MACE-MPA-0 (machine-learned potential) run on Pb2Mg2SSe3 (P3m1) finished: volume = 32 Å³ per atom
PET-OMat-S (machine-learned potential) run on BeHgZn3Se5 (C2), Imm2 order with 40% unlike pairs finished: volume = 24 Å³ per atom
MS-PBEl run on Ti4FeRh (P4/mmm) finished: volume = 15 Å³ per atom
DFT-PBEsol run on PtFe2 (P-3m1), pressure: 10 GPa finished: volume = 12 Å³ per atom
HSE12s run on Cd5ZrSc4 (P4/mmm) finished: volume = 22 Å³ per atom
SevenNet-l3i5+D3(BJ) (machine-learned potential) run on GaAlTe2 (Cm), +1.5% (001) biaxial strain finished: volume = 31 Å³ per atom
HSE06+D3 run on Ga2Bi2Te3S3 (Pm) finished: volume = 27 Å³ per atom
DFT (r2SCAN) run on AlYO2S (P4mm) finished: volume = 15 Å³ per atom
PET-OMat-S (machine-learned potential) run on ZrIr7 (Fm-3m), +1% uniaxial strain along [110] finished: volume = 15 Å³ per atom
DFT-PBEsol run on Al2Zn5Ca2 (P4/mmm) finished: volume = 19 Å³ per atom
rev-vdW-DF2 run on SO2 (Aea2), pressure: 1.5 GPa finished: volume = 16 Å³ per atom; vs experimental value: SO2 (Aea2) at ambient pressure: volume 18.45 Å³/atom (143 K, diffraction)
DFT-PBEsol run on Zr2InN (P63/mmc), +0.8% biaxial strain in the (0001) plane finished: volume = 17 Å³ per atom
B3PW91 run on tetragonal GeS2 (I-42d) finished: volume = 25 Å³ per atom; vs experimental value: volume 22.88 Å³/atom (diffraction)
hybrid DFT (HSE06) run on KNbO3 (Pm-3m), at 4 GPa finished: volume = 12 Å³ per atom; vs experimental value: KNbO3 (P4mm) at ambient pressure: volume 12.98 Å³/atom (diffraction)
PET-OMat-S (machine-learned potential) run on Fe2WCSn (P4/mmm), -1% (001) biaxial strain finished: volume = 13 Å³ per atom
DFT-PBEsol run on ScYCO (R-3m) finished: volume = 15 Å³ per atom
DFT-PBEsol run on Sc3Hf3MnTeSe (P-6), spins alternating (10-10) planes finished: volume = 20 Å³ per atom
hybrid DFT (HSE06) run on CdMgSe2 (P-4m2) finished: volume = 28 Å³ per atom
DFT-PBEsol run on TaNi7 (C2/m), spins alternating (010) planes finished: volume = 11 Å³ per atom
HSE12s run on CaYLi2Pb2 (P-3m1) finished: volume = 25 Å³ per atom
MS2 run on TaScMg (I4mm) finished: volume = 21 Å³ per atom
PET-OMat-S (machine-learned potential) run on AgMn2Sc3 (P4/mmm) finished: volume = 18 Å³ per atom
PET-OMat-S (machine-learned potential) run on In4NAs2Sb (R3m), uniaxial [0001] strain of -1% finished: volume = 27 Å³ per atom
DFT (r2SCAN) run on MnCo7 (P4/mmm) finished: volume = 11 Å³ per atom